Simulation summary

Q: What does DFT-LDA give for neutral Li_P in Li₂Fe₂PAs [P4mm, #99] (simulation box of 24 atoms)?
A: The DOS within ~0.4 eV of E_F is 0.574 states/eV per atom, the spin polarization near E_F is -32.97 %, the total spin moment m_s of the cell is 5.904 Bohr magnetons and the largest atomic spin magnetic moment is 1.588 Bohr magnetons.

Task: estimate the DFT (PBEsol) result for a (112̄0)-oriented dibarium nitride surface [R3̄m, #166] (5.9 Å thick film).
Answer: WF 2.13 eV

Q: What does DFT (PBE) give for the (100) surface of D022 NbPd3 [I4/mmm] (3.9 Å film)?
A: The average nearest-neighbour interatomic distance is 2.640 Å, the vertical distance between the film's topmost and bottommost nuclei is 2.463 Å and the smallest interatomic separation is 2.600 Å.

Task: estimate the DFT-LDA result for neutral In_Ni in Ni₂In₃ [P3̄m1, #164] (simulation box of 30 atoms).
Answer: DOS within ~0.4 eV of E_F 0.272 states/eV per atom

Task: estimate the PBE+D3(BJ) result for a nanosheet of MoSTe [Cm, #8] (1L).
Answer: cleavage energy E_cl 0.52 J m⁻²

Q: What does MACE-MPA-0 (machine-learned potential) give for Sn₄GeS₃Te₂ [R3m, #160]?
A: The enthalpy of formation is -0.31 eV per atom.

Q: What does r2SCAN meta-GGA give for a (001)-oriented HfVO₄ surface [P2₁/c, #14] (10.2 Å thick film)?
A: The largest atomic spin magnetic moment is 1.201 Bohr magnetons.

Task: estimate the DFT (PBE) result for Si₈Ge₇S [Cm, #8] (small pair separation) (remark: doubtful: it includes the strain energy of another functional's geometry).
Answer: defect–defect interaction energy (negative if attractive) -0.848 eV

Task: estimate the HSE06@PBE result for a nanosheet of NbS₂Cl₂ [C2/m, #12] (2 layers thick).
Answer: calculated band gap 2.38 eV
In experiments on bulk NbS2Cl2 (C2/m), the band gap is 1.89 eV (single crystal, 298 K, indirect, optical absorption).

Q: What does PBE+D3(BJ) give for a (0001)-oriented corundum-type indium(III) oxide surface [R3̄c, #167] (9.7 Å thick film)?
A: The VBM depth below vacuum is 6.27 eV.
Experiment gives In2O3 (Ia-3) an ionisation energy of 8.15 eV.

Task: estimate the DFT (PBEsol) result for MgVCrO₄ [Imma, #74].
Answer: largest atomic spin magnetic moment 2.642 Bohr magnetons

Q: What does vdW-DF-cx give for neutral Wᵢ in vacancy-ordered double perovskite Rb₂WCl₆ [Fm3̄m, #225] (36-site supercell, all Δμ = 0 relative to the elemental phases) (remark: doubtful: it includes the strain energy of another functional's geometry)?
A: The E_f is 3.96 eV.

Q: What does PBEsol+D3(BJ) give for a (112̄0)-oriented SnSi₂CGe₂ surface [P3m1, #156] (7.6 Å thick film) (remark: doubtful: it includes the strain energy of another functional's geometry)?
A: The surface energy is 1.40 J m⁻².

Q: What does r2SCAN meta-GGA give for Na2Zn2S3 [P21/c]?
A: The calculated width of the largest electronic gap close to E_F is 2.679 eV and the calculated gap between the highest occupied and lowest unoccupied levels is 2.679 eV.
Measurements on Na2Zn2S3 (C2/c) find a band gap of 3.6 eV (powder, diffuse reflectance).

Q: What does DFT (PBE) give for a (100)-oriented AgBiSCl₂ surface [Cmcm, #63] (8.0 Å thick film)?
A: The EA is 4.58 eV.

Task: estimate the DFT (PBE) result for a (010)-oriented PdNiSi₂ surface [Pmc2₁, #26] (5.9 Å thick film).
Answer: surface energy 1.67 J m⁻²

Task: estimate the DFT (PBE) result for neutral V_Bi in InGaAsBi [Pmm2, #25] (in-plane biaxial strain of +2.4%, (100)-oriented ({100} in the tetragonal setting), supercell size 32 atoms, elemental reference states).
Answer: E_f 1.14 eV

Task: estimate the DFT (PBEsol) result for a (001)-oriented lanthanum rhodate surface [Pnma, #62] (5.4 Å thick film).
Answer: EA 4.21 eV

Q: What does r2SCAN meta-GGA give for a (101̄0)-oriented cinnabar-type mercury selenide surface (6.2 Å thick film)?
A: The surface energy is 0.33 J m⁻².

Task: estimate the B3LYP result for ZrPCl [P3m1, #156] (+2.4% biaxial strain in the (0001) plane).
Answer: calculated width of the largest electronic gap close to E_F 2.979 eV and calculated gap between the highest occupied and lowest unoccupied levels 2.979 eV

Q: What does r2SCAN+rVV10 give for SnBiSbTe₄ [R3m, #160]?
A: The harmonic mean of the directional hole effective masses is 0.068 m₀.

Task: estimate the DFT (PBEsol) result for neutral V_N in Nb₆CN₂ [P3̄m1, #164] (simulation box of 36 atoms).
Answer: avg. 1NN radial relaxation around the defect (+ outward, − inward) 0.023 Å and maximum atomic displacement in the host lattice 0.027 Å

Task: estimate the PET-OMAD-S (machine-learned potential) result for a (112̄0)-oriented Ga₂NAs surface [P3m1, #156] (3.6 Å thick film).
Answer: surface energy 0.16 J m⁻²

Task: estimate the DFT (PBE) result for neutral V_Sb in InAlSbBi [R3m, #160] (simulation box of 28 atoms).
Answer: avg. 1NN radial relaxation around the defect (+ outward, − inward) -0.291 Å and maximum atomic displacement in the host lattice 0.595 Å